{"compound": "CdI2-type FeBr2", "space_group": "P-3m1", "system": "spins 120° spiral", "measured": "FeBr2 (P-3m1): saturation moment per atom 1.416 μB (in a saturating field, 4.2 K, magnetization above the metamagnetic transition at 3.15 T)", "method": "r2SCAN+rVV10", "net moment [μB per atom]": 0.0}
{"compound": "URuSn5", "space_group": "P4/mmm", "method": "PBEsol", "net moment [μB per atom]": 0.3}
{"compound": "ScCr2AlO6", "space_group": "R3", "method": "M06", "net moment [μB per atom]": 0.6}
{"compound": "ScNb4Fe5", "space_group": "P4/mmm", "system": "-1.2% uniaxial strain along [100]", "method": "r2SCAN", "net moment [μB per atom]": 0.4}